Q: What does DFT (r2SCAN) give for orthorhombic K3RbCl4 (space group Cmmm, No. 65)?
A: The average volume per atom is 32.4 Å3/atom.

Q: What does LC-ωPBE give for monoclinic NaTe (space group C2/m, No. 12)?
A: The average volume per atom is 29.8 Å3/atom.

Q: What does DFT (LDA) give for tetragonal Hf2TiRh (space group P4/mmm, No. 123)?
A: The average volume per atom is 17.1 Å3/atom.

Task: estimate the PET-MAD-S 1.6 (machine-learned potential) result for triclinic SnGe3S8 (space group P1, No. 1).
Answer: average volume per atom 26.3 Å3/atom

Q: What does HSE06+D3 give for hexagonal ZrS2 (zirconium disulfide) (space group P63mc, No. 186) (ε_[11-20] = +2%, uniaxial)?
A: The average volume per atom is 23.7 Å3/atom.

Q: What does vdW-DF3-opt1 give for ZrPdSi (space group P-6m2)?
A: The average volume per atom is 16.5 Å3/atom.

Q: What does DFT (r2SCAN) give for cubic MoSe2 (molybdenum diselenide) (space group Pa-3, No. 205)?
A: The average volume per atom is 20.8 Å3/atom.

Q: What does PBEsol+SOC give for CdPo (space group F-43m)?
A: The average volume per atom is 38.0 Å3/atom.
Measurements on it find a volume of 37.01 Å³/atom (diffraction).